formula & symmetry & case & theory & remark & result & expt. \\
\hline
GaZn3Y & I4mm, tetragonal & - & r²SCAN & - & density 6.63 g/cm³; energy above competing phases 6 meV/atom; cohesive energy 2.74 eV/atom; states at Fermi level 0.33 per eV per atom & - \\
SnCdRb2Te4 & I-42m, tetragonal & - & r²SCAN+rVV10 & - & magnetic moment 0.0 μB per atom & - \\
Ti2ON2 & P1, triclinic & - & HSE & - & calculated band gap 2.1 eV & - \\
PbZrO4 & P2/c & (11-1) surface, on: cation & r²SCAN & - & adsorption energy of NH3 on a metal or metalloid ion -1.62 eV & - \\
SnCdAg2TeSe3 & Cm, monoclinic & neutral silver vacancy, Ag-rich & r²SCAN+rVV10 & - & formation energy 0.2 eV & - \\
(102) Ni2Te surface & P4/nmm, tetragonal & no spin & r²SCAN+rVV10 & - & work function 4.4 eV & - \\
RuLa3Sr & Pm-3m, cubic & - & r²SCAN & - & bulk modulus 37 GPa & - \\
AlTi2 & I4/mcm, tetragonal & - & r²SCAN & - & magnetic moment 0.0 μB per atom & - \\
Li12MgFe3H4P8O32 & P-1, triclinic & - & r²SCAN+U & - & density 3.04 g/cm³; energy above competing phases 29 meV/atom & - \\
MgAs2O6 & P-31m, trigonal & - & HSE & - & calculated least direct gap 5.41 eV; calculated band gap with spin-orbit coupling 5.29 eV & - \\
ZrP2 & Pnma & - & r²SCAN & - & magnetic moment 0.0 μB per atom & - \\
LaSc2Te4 & Cmcm & - & r²SCAN+rVV10 & - & formation energy -1.6 eV per atom & - \\
ZnCo4 & I4/m, tetragonal & - & r²SCAN & - & formation energy 0.0 eV per atom & - \\
double perovskite HoBa2SbO6 & - & - & r²SCAN+rVV10 & - & density 7.41 g/cm³; energy above competing phases -127 meV/atom & - \\
ZnPd6Zr & P4/mmm, tetragonal & - & r²SCAN & - & elongation of the equilibrium shape 1.08; flatness of the equilibrium shape 1; share of the equilibrium shape on its main form of face 38 %; mean surface energy of the equilibrium shape 1.69 J/m²; formation energy of a 5 nm particle -0.413 eV per atom; sphericity of the equilibrium shape 0.95 & - \\
Ga3RuN20O56 & C2, monoclinic & - & r²SCAN+rVV10 & - & bulk modulus 19 GPa & - \\
HfCa2O4 & Pbca, orthorhombic & - & an estimate of Ce³⁺'s light (PBEsol ΔSCF and a learned potential's force constants) & - & estimated Stokes shift of Ce³⁺ 0.31 eV; estimated width of each of Ce³⁺'s two emission bands at 300 K 229 meV & - \\
Al31Ge16SbS16 & P2, monoclinic & - & r²SCANh & - & calculated band gap with spin-orbit coupling 1.36 eV; density 3.11 g/cm³; energy above competing phases 75 meV/atom & - \\
RuMo2B2 & Pnnm, orthorhombic & - & r²SCAN & - & formation energy -0.4 eV per atom & - \\
(11-1) SnHfO4 surface & P2/c, monoclinic & - & r²SCAN & - & surface energy 1.5 J/m² & - \\
Ti5Al2N3 & R-3m, rhombohedral & neutral aluminum vacancy & r²SCAN & - & change of the net moment by a vacancy 2.09 μB & - \\
(11-20) Al7Ca2 surface & R-3m, rhombohedral & - & LDA & - & surface energy 1.0 J/m² & - \\
Cs2Pb2Te3 & I213 & - & HSE & - & calculated band gap 1.7 eV & - \\
(102) alpha-molybdenum digermanide surface & - & - & r²SCAN & on (102), O next to Mo, H to Ge & barrier to splitting adsorbed H2O in r2SCAN 0.64 eV; barrier to splitting gaseous H2O in r2SCAN 0.27 eV; transition-state energy for splitting H2O in r2SCAN 0.266 eV & - \\
BeAg2SiS4 & I-4, tetragonal & - & r²SCAN & - & density 4.14 g/cm³; energy above competing phases -3 meV/atom; cohesive energy 3.90 eV/atom & - \\
Pd5MnMg2 & Pbam, orthorhombic & - & r²SCAN & - & bulk modulus 131 GPa & - \\
ScAgSe2 & P-3m1, trigonal & - & r²SCAN+rVV10 & - & volume 22 Å³ per atom & - \\
Zr3In & Pm-3m & (211) surface & r²SCAN & - & surface energy 1.8 J/m² & - \\
(11-20) SnScH surface & P-6m2, hexagonal & - & r²SCAN & - & surface energy 1.0 J/m² & - \\
(13-1) Ge3TeSe2 surface & Cm, monoclinic & - & r²SCAN+D4 & - & surface energy 0.3 J/m² & - \\
gamma-tricalcium orthophosphate & - & - & r²SCAN+rVV10 & - & volume 11 Å³ per atom & volume = 11.42 Å³/atom (diffraction) \\
Sc6O & P-31m, trigonal & - & r²SCAN+rVV10 & - & volume 21 Å³ per atom & - \\